[DFT-HSE06] Ba2MnWO6 (I4/mmm) (remark: not the ground state): calculated HOMO-LUMO energy gap ΔE_HL = 1.904 eV, largest single-site spin moment (m_max) = 4.351 μB [experimental value: Ba2MnWO6 (cubic double perovskite, Fm-3m): ordered moment = 4.5 μB (for Mn, 2 K, neutron powder diffraction)]
[DFT-HSE06] Hf2Au3, thin film exposing the (110) face, approx. thickness 7 Å, Hg instead of the outermost Au: N(E) within ~0.2 eV of E_F = 0.840 states/eV per atom
[PET-OMat-S (machine-learned potential)] AlIn3Ga2Te6 (Cm, no. 8): G_H = 17.23 GPa, VRH-averaged elastic modulus E = 44.81 GPa, max. Γ phonon freq. (computed cell) = 197.7 cm⁻¹, mixing energy relative to In2GaTe3 and Al2GaTe3 in the C2/m structure = -2.068 meV/atom, Poisson's ratio (Voigt–Reuss–Hill average) = 0.300, polycrystalline longitudinal elastic wave velocity v_l = 3.135 km s⁻¹
[DFT-r2SCAN] Y2SbO2 (Fmmm, no. 69): N(E) within ~0.4 eV of E_F = 0.147 states/eV per atom
[PBEsol+DMFT] VNbO4 (P2/c, no. 13), (001) face, t_film = 5.0 Å: largest lasting magnetic moment of any d shell in the paramagnetic regime = 1.925 μB, max. instantaneous d moment = 2.143 μB
[DFT-PBEsol] BaCuSe2, thin film exposing the (001) face, thickness: approx. 9 Å, indexing: ordered cell, substitution: Te for outermost Se: vacuum work function = 5.26 eV
[r²SCAN+rVV10] SnGe2Si5 (P3m1, no. 156), substitutional Co impurity at the Si site (CoSi) (site 4 of 10), on 1 of 30 sublattice sites: N(E) within ~0.4 eV of E_F = 0.136 states/eV per atom
[HISS+SOC] LiSi2As3 (Imm2, no. 44): atomic volume = 21.1 Å3/atom
[DFT-r2SCAN] Pt7Ag2 (P-31m, no. 162), substitutional Pd impurity at the Pt site (PdPt) (next to 6 Ag and 6 Pt), on 1 of 21 sublattice sites: N(E) within ~0.4 eV of E_F = 1.015 states/eV per atom
[DFT-r2SCAN] Sr2CaPbSe4 (P2/m, no. 10): elastic Debye temperature θ_D = 256.4 K
[r²SCAN+rVV10] Ti2CrZn (P4/mmm, no. 123), (110) face, t_film = 6.5 Å: N(E) within ~0.2 eV of E_F = 1.391 states/eV per atom
[HSE03+SOC] RhNiAl2 (Fm-3m, no. 225), (110) face, t_film = 16.6 Å: N(E) within ~0.2 eV of E_F = 0.436 states/eV per atom
[DFT (LDA)] MgCd2Hg2Te5 (R3m, no. 160), (11-20) face, t_film = 6.9 Å (remark: doubtful: it includes the strain energy of another functional's geometry): surface energy γ = 0.41 J m⁻²
[DFT-PBEsol] PbCd2ZnSe4 (Cm, no. 8), (010) face, t_film = 10.6 Å: surface energy γ = 0.20 J m⁻²
[HISS] La8P3NTe4 (R-3m, no. 166), neutral La interstitial (La_i), 32-atom supercell: N(E) within ~0.4 eV of E_F = 0.301 states/eV per atom
[DFT-HSE06] RuIr2Co (Cm): total magnetic moment per atom = 0.80 μB/atom
[DFT-r2SCAN] GaGe2Sb (I-42d, no. 122): a = 5.918 Å, unit-cell edge length c = 11.89 Å, D_calc = 5.371 g cm⁻³, mean nearest-neighbor separation = 2.520 Å, minimum atomic pair distance r_min = 2.470 Å
[MS-PBEl] Y2Pt3Cu (P63/mmc), Ta substituting for Y, 1 in 12 (remark: doubtful: it includes the strain energy of another functional's geometry): substitutional energy = 2.63 eV
[PET-MAD-S 1.6 (machine-learned potential)] BaZn2Al2Ga3 (Cm): enthalpy of formation = -0.24 eV/atom
[mTASK] KRbReBr6 (F-43m, no. 216) (remark: not the ground state; doubtful): conduction-band effective mass = 1.79 m₀
[MS0] Sr3Sn2O7 (Cmcm, no. 63) (remark: doubtful: it includes the strain energy of another functional's geometry): enthalpy of formation = -2.52 eV/atom
[DFT-r2SCAN] Rb2NaRhCl6 (P-3m1, no. 164), (10-10) face, t_film = 12.0 Å: surface energy γ = 0.13 J m⁻²
[BEEF-vdW] Co2AlSi (Fm-3m, no. 225): N(E) within ~0.2 eV of E_F = 0.312 states/eV per atom, Fermi-surface average of v_F = 5.637 10⁵ m/s, spin polarization near the Fermi level = 51.45 %, largest single-site spin moment (m_max) = 0.606 μB
[DFT-PBEsol] Rh3Sn4, thin film exposing the (100) face, thickness ≈ 12 Å (remark: doubtful): N(E) within ~0.2 eV of E_F = 0.482 states/eV per atom
[DFT-r2SCAN] ScZr4Se8 (R-3m), neutral Sc interstitial, 26-atom cell: N(E) within ~0.4 eV of E_F = 0.476 states/eV per atom
[PET-MAD-S 1.6 (machine-learned potential)] ScRhPtSn (I-4m2): enthalpy of formation = -0.93 eV/atom
[rev-vdW-DF2] V5GaGe2 (C2/c, no. 15), neutral vacant vanadium site (Va_V) (6-fold site), 32-atom supercell: N(E) within ~0.4 eV of E_F = 0.873 states/eV per atom
[optPBE-vdW] BaCaZnP2 (Cmc21, no. 36), (100) face, t_film = 6.3 Å: electron affinity (EA) = 3.08 eV
[DFT-r2SCAN] La2Pd2Zn (C2/m, no. 12): atomic volume = 22.9 Å3/atom
[HSE12s] Zr6PtPd (I4/mmm, no. 139), (100) face, t_film = 11.7 Å: calculated band gap = 0.00 eV
[MS-B86bl] TiZn (P4/mmm, no. 123), (101) face, t_film = 18.0 Å: N(E) within ~0.2 eV of E_F = 1.143 states/eV per atom
[DFT (LDA)] chalcopyrite cadmium silicon phosphide, substitutional Sb impurity at the P site (SbP), on 1 of 16 sublattice sites (remark: doubtful: it includes the strain energy of another functional's geometry): substitutional energy = 0.96 eV